Computed values

HSE06@PBE predicts that Ga2Al2PAs3 in P-4m2 has a computed E_g of 1.9 eV.
GW (G0W0 from LDA) gives CsSr2AsI2 in P-6m2 a computed E_g of 1.1 eV.
HSE06@PBE predicts that rubidium tetrabromoaurate in P2_1/c has a computed E_g of 2.6 eV.
GLLB-SC predicts that HfZr2TiO8 in P2 (under +1.5% shear between [010] and [001]) has a computed E_g of 5.5 eV.
rev-vdW-DF2 predicts that ordered WSe0.5Te1.5 in P3m1 (-1.6% biaxial strain parallel to (0001)) has a computed E_g of 0.7 eV.
HSEsol predicts that Cd2ZnTe3 in Cm (Imm2 site ordering) has a computed E_g of 1.7 eV.
PBE gives TiVS4 in P-3m1 (on the lattice of TiSnS4) a computed E_g of 0.0 eV.
HSE06@PBE gives orthorhombic SiSe2 in Ibam (+0.75% biaxial strain in the (001) plane) a computed E_g of 2.7 eV. When unstrained SiSe2 (phase not stated) is measured, the band gap is 2.4 eV.
PBEsol gives ordered GeS0.5Se1.5 in C2 (+1% biaxial strain parallel to (100)) a computed E_g of 1.7 eV.
PBEsol0 gives ordered Sn0.125Si0.875 in Amm2 (+1% biaxial strain parallel to (001)) a computed E_g of 1.5 eV.
revPBE predicts that Mg2HfZrO6 in P4/mmm has a computed E_g of 0.9 eV.
LDA predicts that orthorhombic molybdenum trioxide has a computed E_g of 1.7 eV. As measured, it has a band gap of 3.2 eV (orthorhombic alpha-MoO3).